Computed values

[HISS] CsKC2 (Pnma), (010) surface, 11.7 Å film: calculated min. direct gap = 3.883 eV
[PBEsol] K3ZnH5 (I4/mcm, #140): formation energy per atom = -0.25 eV/atom
[r2SCAN] hexagonal tungsten monocarbide, substitutional Mg on the W site (Mg_{W}), 4.17% Mg substitution: electronic density of states near the Fermi level (within about 0.4 eV) = 0.234 states/eV per atom
[HSE06] ordered CdS0.5Se0.5 (Pmmn, #59), (010) surface plane, 11.0 Å slab: calculated min. direct gap = 0.995 eV
[PBEsol] KNaMg2P2 (P4mm), neutral K-on-Na antisite, 24-atom cell, from the pure elements: energy of formation = -0.17 eV
[HSE06] Rb2NaMnO4 (P2_1/m, #11): lattice constant a = 5.980 Å, cell parameter along the b axis = 6.012 Å, c-axis lattice parameter = 7.881 Å [lab value: a = 5.908, b = 5.982, c = 7.95 Å (on the paper's own axes)]
[HISS] SrCu2Se2 (P-3m1, #164), (11-20) surface plane, 4.1 Å slab: electron affinity (EA) = 2.22 eV
[r2SCAN] Rh14CuAl (P4/mmm, #123), neutral Al antisite on the Rh site (Al_{Rh}) (site 4 of 5), periodic cell with 32 atoms: electronic density of states near the Fermi level (within about 0.4 eV) = 1.165 states/eV per atom